The (11-20) surface of In3GaN3As (No. 156) (thickness t = 5.4 Å) was studied in GGA-PBEsol (remark: doubtful: the gap is so narrow that the bands may be crossed or inverted), where its calculated smallest direct gap equals 0.494 eV.

Within HSE06@PBE, the (10-11) surface of BaAg2S2 (No. 164) (thickness t = 13.5 Å) is found to have a calculated smallest direct gap of 1.946 eV.

A sheet of In2TeSe (R3m) (2 layers) was studied in r2SCAN+D3(BJ), where its calculated smallest direct gap equals 1.222 eV.

Within HSEsol, a (110) thin film of ZnS (with a thickness of about 10 Å) is found to have a calculated smallest direct gap of 3.575 eV.

As measured, bulk Si3N4 (γ, spinel, Fd-3m) has a band gap of 5.05 eV (direct). The (0001) surface of β-Si3N4 (thickness t = 7.3 Å) was studied in RPBE, where its calculated smallest direct gap equals 1.864 eV.

The (11-20) surface of norsethite BaMgC2O6 (No. 166) (thickness t = 10.1 Å) was studied in LDA, where its calculated smallest direct gap equals 3.784 eV.

A sheet of Al2PCl (Pmn21) (1 layer) was studied in HSE06@PBE, where its calculated smallest direct gap equals 2.524 eV.

In the lab, Ga0.75Al0.25As (alloy, F-43m) shows a band gap of 1.81 eV (film, 300 K, direct, reflectivity). ordered Ga0.75Al0.25As (No. 8) was studied in HSE06@PBE, where its calculated smallest direct gap equals 1.115 eV.

Within PBE+D3, the (11-20) surface of Ga2Al3P3As2 (R3m) (7.9 Å film) is found to have a calculated smallest direct gap of 1.552 eV.

Experimentally, bulk BAs (F-43m) has a smallest direct gap of 4.12 eV (298 K, ellipsometry). Within LDA, a two-dimensional structure of BAs (No. 194) (N = 3 layers) (remark: doubtful: the gap is so narrow that the bands may be crossed or inverted) is found to have a calculated smallest direct gap of 0.031 eV.

Within PBE0@PBE, CaCN2 (No. 166) is found to have a calculated smallest direct gap of 6.373 eV.

As measured, Mg0.5Zn0.5O (alloy, P63mc) has a band gap of 4.5 eV (film). The (10-10) surface of ordered Mg0.5Zn0.5O (No. 166) (thickness t = 5.3 Å) was studied in GGA-PBE, where its calculated smallest direct gap equals 1.038 eV.

When CdTe (P63mc) is measured, the band gap is 1.47 eV (film, UV-Vis absorption). Within HSE, the (10-10) surface of hexagonal CdTe (thickness t = 4.0 Å) is found to have a calculated smallest direct gap of 2.484 eV.

Within optB88-vdW, MoSeTe (No. 164) is found to have a calculated smallest direct gap of 1.097 eV.

Within HSE06@PBE, a two-dimensional structure of ordered WSe1.5S0.5 (No. 8) (1 monolayer) is found to have a calculated smallest direct gap of 2.125 eV.

Experiment gives GaS (P63/mmc) a smallest direct gap of 2.92 eV (modulated reflectance at room temperature). Within r2SCAN+D3(BJ), GaS (R3m) is found to have a calculated smallest direct gap of 2.136 eV.

The (11-20) surface of AlGaMgO4 (No. 160) (thickness t = 7.9 Å) was studied in MS2, where its calculated smallest direct gap equals 2.753 eV.

Measurements on bulk InP (zinc-blende, F-43m) find a band gap of 1.29 eV. The (1 1 0) surface of InP (thickness t = 10.4 Å) was studied in PBE+D4, where its calculated smallest direct gap equals 1.193 eV.

The (11-20) surface of ordered AlP0.5As0.5 (No. 156) (thickness t = 4.0 Å) was studied in HSE06@PBE, where its calculated smallest direct gap equals 3.027 eV.

A two-dimensional structure of PbSnO2 (No. 99) (N = 3 layers) was studied in GGA-PBEsol, where its calculated smallest direct gap equals 0.202 eV.

Within HSE06@PBE, the (100) surface of GaNbO4 (C2/m) (6.0 Å film) is found to have a calculated smallest direct gap of 5.719 eV.

Within PBE+D3(BJ), a sheet of InGaSeTe (R3m) (3 layers) (remark: doubtful: the gap is so narrow that the bands may be crossed or inverted) is found to have a calculated smallest direct gap of 0.132 eV.

When bulk LiCl (Fm-3m) is measured, the band gap is 9.5 eV (approximate, exciton absorption not clearly separated, optical absorption). The (11-20) surface of wurtzite LiCl (thickness t = 9.8 Å) was studied in GGA-PBE, where its calculated smallest direct gap equals 5.865 eV.

When W0.5Mo0.5SSe (alloy, P63/mmc) is measured, the optical gap is 1.74 eV (nanostructure, UV-Vis absorbance). Within HSE06@PBE, a two-dimensional structure of ordered W0.5Mo0.5SSe (No. 6) (N = 2 layers) is found to have a calculated smallest direct gap of 1.915 eV.